DFT results

Calculations on SnSi2 (space group Imm2) with BLYP yield a volume per atom of 27.0 Å³ per atom.
With PBE, we obtain for ordered Cd₀.₂₅Hg₀.₇₅Se (space group P4̄3m, No. 215) a volume per atom of 30.6 Å³ per atom.
Calculations on ordered Rb₀.₅K₀.₅Re₂As₂ (space group C2/m, No. 12) with PET-OMat-S (machine-learned potential) (remark: doubtful: it relaxed to a cell whose proportions differ from the given one's by over 8%) yield a volume per atom of 22.8 Å³ per atom.
With CHGNet 0.3.0 (machine-learned potential), we obtain for perovskite strontium ferrate(IV) a volume per atom of 12.0 Å³ per atom.
With Stillinger-Weber (force field), we obtain for β-mercury(II) sulfide a volume per atom of 25.1 Å³ per atom. When HgS (F-43m) is measured, the volume is 25.05 Å³/atom (diffraction).
With PBE, we obtain for GaAlSe₃ (gallium aluminum selenide) (space group Cc, No. 9) a volume per atom of 26.2 Å³ per atom.
Calculations on alpha-hafnium chloronitride with optB88-vdW yield a volume per atom of 18.9 Å³ per atom.
Calculations on ordered Hg₀.₅Zn₀.₅S (space group R3m, No. 160) with PBEsol yield a volume per atom of 22.2 Å³ per atom.
With rev-vdW-DF2, we obtain for Mo3PtSSe4Te3 (space group Pm) a volume per atom of 22.5 Å³ per atom.
Calculations on Hf₃WO₈ (hafnium tungsten oxide) (space group P1, No. 1) with PBE yield a volume per atom of 11.4 Å³ per atom.
Calculations on ordered PbS₀.₆Se₀.₂Te₀.₂ (space group R3m, No. 160) with PBEsol yield a volume per atom of 27.6 Å³ per atom.
With PBE, we obtain for Y₂ScAlO₆ (yttrium scandium aluminum oxide) (space group R3, No. 146) a volume per atom of 11.8 Å³ per atom.
With PBE, we obtain for BaNb₂O₆ (barium metaniobate) (space group P3̄1m, No. 162) a volume per atom of 15.9 Å³ per atom. In experiments on BaNb2O6 (P21/c), the volume is 13.86 Å³/atom (diffraction).
Calculations on ordered Mg₀.₅Cd₀.₅Se (space group I4̄2d, No. 122) with PBEsol yield a volume per atom of 27.1 Å³ per atom.
With PET-MAD-S 1.6 (machine-learned potential), we obtain for SnGeF4 (space group C2221) a volume per atom of 17.3 Å³ per atom.
Calculations on Pt2SSeTe2 (space group P3m1) with PBEsol yield a volume per atom of 21.0 Å³ per atom.
Calculations on AlCu (space group C2/m) with EAM (force field) yield a volume per atom of 13.1 Å³ per atom.
Calculations on BiGe₂S₅Sb (space group Cm, No. 8) with PET-OMat-S (machine-learned potential) yield a volume per atom of 25.2 Å³ per atom.
Calculations on ordered Mg₀.₅Zn₀.₅ScAlO₄ (space group Imm2, No. 44) with SevenNet-l3i5 (machine-learned potential) yield a volume per atom of 11.0 Å³ per atom.
Calculations on In2GaAl2AsSb4 (space group C2) with PET-OMAD-S (machine-learned potential) yield a volume per atom of 29.7 Å³ per atom.
With PBE, we obtain for Ta₂MoCo intermetallic (space group Fm3̄m, No. 225) a volume per atom of 15.7 Å³ per atom.
With PBE, we obtain for K3P (space group P63/mmc) a volume per atom of 36.1 Å³ per atom.
Calculations on ordered Mg₀.₅Cd₀.₅Cl₂ (space group C2/m, No. 12) with LDA yield a volume per atom of 22.2 Å³ per atom.
With PET-OMat-S (machine-learned potential), we obtain for ordered NiGe₀.₂₅Si₀.₇₅ (space group Pm, No. 6) a volume per atom of 12.5 Å³ per atom.
Calculations on M-yttrium orthotantalate (space group C2/c, No. 15) with PBE yield a volume per atom of 12.5 Å³ per atom. Measurements on YTaO4 (P2/c) find a volume of 12.22 Å³/atom (diffraction).
Calculations on KCdSb (potassium cadmium antimonide) (space group P4/nmm, No. 129) with RPBE yield a volume per atom of 34.8 Å³ per atom.
With PET-OMat-S (machine-learned potential), we obtain for NaLiHfWO6 (space group R3) a volume per atom of 11.9 Å³ per atom.
Calculations on WMo₆ intermetallic (space group C2/m, No. 12) with PBE yield a volume per atom of 15.9 Å³ per atom.
Calculations on AuIn₄ intermetallic (space group C2/m, No. 12) with PET-OMat-S (machine-learned potential) yield a volume per atom of 26.2 Å³ per atom.
Calculations on CdSn2Te3 (space group P-3m1) with PET-OMat-S (machine-learned potential) yield a volume per atom of 31.4 Å³ per atom.
With MACE-MPA-0 (machine-learned potential), we obtain for ordered AlP₀.₅As₀.₅ (space group R3m, No. 160) a volume per atom of 21.9 Å³ per atom.
Calculations on RuCo₃Al₄ intermetallic (space group P4/mmm, No. 123) with PBEsol yield a volume per atom of 11.9 Å³ per atom.